Calculated properties

Crystal, Symmetry, System, Theory, Remark, Computed smallest direct gap [eV], experimental value
ScZnInO4, R3m, -, PBE0, -, 4.230, -
Ba2TiSnO6, "Amm2, No. 38", +2.4% uniaxial deformation along [100], WC, -, 2.443, -
AlBN2, Amm2, -, GGA-PBE, -, 2.667, -
cotunnite-type CaH2, Pnma, +6.75% shear strain between [001] and [100], PBE0@PBE, -, 5.586, -
spinel zirconium(IV) nitride, -, -, HSE06@PBE, -, 1.951, "Zr3N4 (cubic Th3P4 type, I-43d): band gap = 1.6 eV (direct; spectroscopy combined with theory, soft X-ray spectroscopy)"
defect chalcopyrite cadmium aluminum selenide, "I-4, No. 82", +0.8% (001) biaxial strain, GGA-PBEsol, -, 2.006, "unstrained CdAl2Se4 (I-4): band gap = 3.08 eV (13 K, optical energy gap)"
SnGe2Si3N8, "Pm, No. 6", +1% uniaxial deformation along [010], GGA-PBE, -, 2.362, -
orthorhombic silicon disulfide, -, at a pressure of 4 GPa, r²SCAN, -, 3.161, -
InAlAsP, "Pmm2, No. 25", -, PBE0, -, 2.526, -
rutile TiO2, P42/mnm, -, PBE0, -, 4.090, smallest direct gap = 3.2 eV (rutile)
LiAlO2, P4mm, on the lattice of LiGaO2, HSE06, -, 2.650, -
α-boron, "R-3m, No. 166", +0.75% uniaxial deformation along [1-100], HSE06@PBE, -, 2.532, "B (amorphous): smallest direct gap = 2.08 eV (298 K, onset of direct absorption, tentative assignment, 0.37 um film, optical absorption)"
In4AlSb5, "R3m, No. 160", -, LAK, -, 0.169, -
Ga2PAs, Cm, +3% biaxial strain in the (001) plane, HSE06@PBE, -, 1.061, "GaP0.5As0.5 (alloy, F-43m): smallest direct gap = 2.04 eV (polycrystal, 1e+17 carriers per cm³, 300 K, electroreflectance)"
aluminum antimonate (AlSbO4), "P3121, No. 152", using the AlAsO4 cell parameters, HSE06@PBE, -, 4.399, -
tetragonal barium tetrafluorostannate, -, -, rev-vdW-DF2, -, 3.591, -
GeSe, -, "sheet, +3% uniaxial strain along a shortest lattice vector", LDA, "doubtful: the k-points may have missed a band edge, or a crossing of bands", 0.943, -
β-cesium chloride, -, -, GW (G₀W₀@PBE), -, 7.431, "CsCl (CsCl type, Pm-3m): band gap = 8.3 eV (mostly low-temperature values)"
GeC3, "Pmm2, No. 25", -, PBE+D3(BJ), -, 0.796, -
Cs4HFBr2, Cmmm, -3.6% biaxial strain in the (010) plane, HSEsol, -, 4.469, -
RbLaZnO3, "Imm2, No. 44", at a pressure of 2 GPa, GGA-PBE, -, 1.403, -
ScGaN2, "P-4m2, No. 115", +3% uniaxial deformation along [100], GW (G₀W₀@PBEsol), -, 3.581, -
Sc5InN6, "P2/m, No. 10", +1.6% (001) biaxial strain, HSE06, -, 1.496, -
wurtzite magnesium oxide, -, +1.6% uniaxial deformation along [0001], HSE06@PBE, -, 5.116, "unstrained MgO (rock-salt, Fm-3m): band gap = 8.0 eV (approximate value)"
ZrPtSe4, -, 2D form, HSE06, -, 1.304, -
norsethite BaMgC2O6, "R-3c, No. 167", at a pressure of 16 GPa, PBE0@PBE, -, 6.975, -
wurtzite MgTe, P63mc, +2% biaxial strain in the (0001) plane, GGA-PBE, -, 2.139, "unstrained MgTe (β, wurtzite, P63mc): band gap = 3.49 eV (direct)"
BiSbSe3, -, "sheet, -1% uniaxial strain along a shortest lattice vector", GGA-PBE, -, 1.081, -
cubic spinel Zn2GeO4, Fd-3m, -, LDA, -, 1.146, "Zn2GeO4 (R-3): band gap = 4.4 eV (powder, diffuse reflectance)"
BN, P-6m2, +3% biaxial strain in the (0001) plane, GW (G₀W₀@LDA), -, 5.588, "BN (hexagonal (h-BN), P63/mmc): smallest direct gap = 6.4 eV (film, 300 K, photocurrent spectroscopy)"
cubic Ba2BiTaO6, "Fm-3m, No. 225", +2% uniaxial deformation along [111], GGA-PBE, -, 2.699, "Ba2BiTaO6 (R-3): band gap = 3.2 eV (film, 40 nm, optical absorption)"
CdZn4Se5, "I-4m2, No. 119", -, HSEsol, -, 1.873, "Cd0.2Zn0.8Se (alloy, zincblende, F-43m): band gap = 2.37 eV (film, 300 K, spectroscopic ellipsometry)"